Crystal  Space group  System  Functional  Remark  Theoretical band gap [eV]  experimental value
orthorhombic LiGaO2  Pna2_1  -  evGW0  -  6.2  band gap = 5.6 eV (powder, optical band gap)
monoclinic RbAuTiTe3  P2_1/m  -  hybrid DFT (HSE06)  -  0.4  -
orthorhombic AlHTe  Pmn2_1  -  an optimally tuned hybrid with spin-orbit coupling  -  4.5  -
tetragonal Lu2Au2Sn  P4_2/mnm  -  DFT (r2SCAN)  -  0.0  -
rhombohedral CdNiTeO6  R3  -  r2SCAN+U  -  2.1  -
rhombohedral Mg2HgF6  R3  -  hybrid DFT (HSE06)  -  4.7  -
orthorhombic RbMgHfF7  Cmcm  -  DD-r2SCANH with spin-orbit coupling  -  12.6  -
monoclinic HfZrO2S2  P2_1  -  hybrid DFT (HSE06)  -  3.6  -
trigonal SrMg2Bi2  P-3m1  -  HSEsol  -  1.1  -
Na2PdO3  C2/m  -  HSE06+D3  -  2.9  -
monoclinic Be7Nb2MoN10  Cm  -  DFT (r2SCAN)  -  2.7  -
trigonal KSiBO4  P31c  -  DD-RSH-CAM  -  10.0  -
hexagonal TaIr3B2  P6/mmm  -  DFT (PBE)  -  0.0  -
trigonal TlVMoCl6  P3m1  -  r2SCAN+U  -  2.6  -
rhombohedral CoPtH2  R-3m  -  DFT (r2SCAN)  -  0.0  -
rhombohedral SrHgO2  R-3m  start: HSE06  GW (G0W0@HSE06)  -  5.0  -
triclinic CrO(OH)2  P1  -  hybrid DFT (HSE06)  -  0.4  -
monoclinic ordered ZrI1.5Br0.5  P2_1/m  -  hybrid DFT (HSE06)  -  0.8  -
orthorhombic K4Na2S3  Ama2  -  r2SCAN+rVV10  -  2.8  -
orthorhombic Ti2Sn3  Cmce  -  DFT (r2SCAN)  -  0.0  -
monoclinic BeB6  C2/m  -  DFT (PBE)  -  0.0  -
TlAuBr4  P21/c  -  hybrid DFT (HSE06)  -  2.1  -
tetragonal Ra9Pr4W11O48  P-4  -  DFT (r2SCAN)  4f levels left out  3.7  -
monoclinic RbLiTeO4  P2_1/m  -  hybrid DFT (HSE06)  -  3.8  -